1. CoCu<sub>2</sub>Nb (P4/mmm, no. 123): PBEsol E<sub>form</sub> 0.1 eV per atom
2. Cu<sub>3</sub>Pd<sub>2</sub>Co<sub>2</sub> (Imm2, no. 44), on the lattice of Co2Pd2Ni3: r2SCAN N(E) within ~0.2 eV of E<sub>F</sub> 0.656 states/eV per atom, spin polarization near E<sub>F</sub> -57.05 %, maximum local spin moment 2.063 μB
3. CsClF (I4/mmm): BEEF-vdW V/N 31 Å³ per atom
4. W<sub>2</sub>TiO<sub>8</sub> (P-3m1, no. 164): r²SCAN0 computed minimum direct band gap 5.129 eV
5. IrMnCaGe<sub>2</sub> (I-4m2, no. 119): SevenNet-l3i5 (machine-learned potential) bulk modulus K 81 GPa
6. alpha-WO<sub>3</sub> (P4/ncc, no. 130): r2SCAN V/N 14 Å³ per atom; vs experimental value: volume = 13.74 Å³/atom (diffraction)
7. Ni<sub>5</sub>La (P6/mmm, no. 191), on the lattice of PuNi5: PBEsol N(E) within ~0.2 eV of E<sub>F</sub> 1.042 states/eV per atom, spin polarization near E<sub>F</sub> -14.56 %, maximum local spin moment 0.276 μB
8. PbNb6O16 (Amm2): MACE-MPA-0 (machine-learned potential) (remark: without LO-TO splitting) top zone-centre optical mode 842 cm⁻¹
9. AlIn<sub>2</sub>P<sub>2</sub>As (P3m1, no. 156), -0.8% biaxial strain in the (0001) plane: TASK computed minimum direct band gap 1.760 eV
10. Ag<sub>3</sub>Co<sub>3</sub>Ru<sub>2</sub> (Pmm2, no. 25): SevenNet-l3i5 (machine-learned potential) lowest ω<sub>opt</sub>(Γ) (< 0 if imaginary) 52.75 cm⁻¹
11. Mn<sub>3</sub>Ge (Pm-3m, no. 221), -3% uniaxial strain along [001]: PBEsol+DMFT maximum dynamically screened moment of a d shell in the paramagnetic state 2.085 μB, max. d-shell μ<sub>inst</sub> 2.692 μB
12. ScCaSb<sub>2</sub> (I4/mmm, no. 139), +2.4% biaxial strain in the (001) plane: r2SCAN a-axis length 4.625 Å, c-axis length 22.13 Å, crystallographic density D<sub>x</sub> 4.611 g/cm^3, average nearest-neighbour interatomic distance 3.088 Å, shortest Sc nearest-neighbour distance 2.901 Å, largest Sc–ligand distance in the first coordination shell 3.270 Å
13. SiBr<sub>4</sub> (I-43m, no. 217), at 0.5 GPa: PBEsol+D3(BJ) m<sub>h</sub>* (harmonic average over directions) 1.550 m0
14. GaAg (Pm-3m, no. 221): rev-vdW-DF2 N(E) within ~0.2 eV of E<sub>F</sub> 0.373 states/eV per atom, average Fermi velocity 11.25 10⁵ m/s
15. SiCl2F3I (Cmce), at 0.5 GPa: HSE06+D3(BJ) computed minimum direct band gap 3.788 eV, m<sub>h</sub>* (harmonic average over directions) 1.232 m0
16. MgLa2VO6 (R-3): HSE06+BSE (remark: doubtful) lowest direct exciton binding energy 1.817 eV, lowest optically allowed excitonic transition energy 2.529 eV